Simulation summary

Crystal	Symmetry	Case	Functional	Result	measured
SrPdFeAs2	F222, No. 22	+2.4% uniaxial strain along [001], other dimensions held	r2SCAN	DOS within ~0.4 eV of E_F 0.514 states/eV per atom; max. atomic spin moment m_s 2.931 Bohr magnetons; ΔE vs. the undeformed cell 2.123 meV per atom; uniaxial normal stress (compression negative) 1.497 GPa	-
Ta2Co3Si	P6_3/mmc, No. 194	-	r2SCAN	DOS within ~0.4 eV of E_F 0.925 states/eV per atom; isotropic shear modulus μ (Hill approximation) 138.9 GPa; Hill-averaged Young's modulus 355.2 GPa; elastic stiffness c11 488.8 GPa; elastic stiffness c12 147.2 GPa; elastic stiffness c13 161.4 GPa	-
manganese distannide	I4/mcm, No. 140	-	r2SCAN	DOS within ~0.4 eV of E_F 0.615 states/eV per atom; spin polarization near E_F -32.12 %; max. atomic spin moment m_s 3.800 Bohr magnetons	ordered moment 2.33 μB (for Mn, neutron diffraction)
CaMn2P2	I4/mmm, No. 139	spins ferromagnetic	SOGGA11	DOS within ~0.4 eV of E_F 0.856 states/eV per atom; spin polarization near E_F -20.00 %; max. atomic spin moment m_s 0.913 Bohr magnetons	CaMn2P2 (P-3m1): ordered moment 4.2 μB (for Mn, give or take 0.5, at a low temperature, by neutron diffraction, on a single crystal)
Sc3HfCo4	Pmmm, No. 47	no spin	PBEsol	DOS within ~0.4 eV of E_F 0.683 states/eV per atom; total energy with respect to the ferromagnetically initialised solution 8.74 meV per Co atom	-
ZrPd2Ge3	I4/mmm	on the lattice of ZrNi2Ge3	r2SCAN	DOS within ~0.4 eV of E_F 0.302 states/eV per atom	-
titanium mononitride	P6_3/mmc, No. 194	-	MS2	DOS within ~0.4 eV of E_F 0.409 states/eV per atom	-
SnSi4C	P3m1	-3% biaxial strain in the (0001) plane	rev-vdW-DF2	DOS within ~0.4 eV of E_F 0.264 states/eV per atom; ΔE vs. the undeformed cell 14.97 meV per atom; ⟨σ_∥⟩ (tension positive) -2.948 GPa	-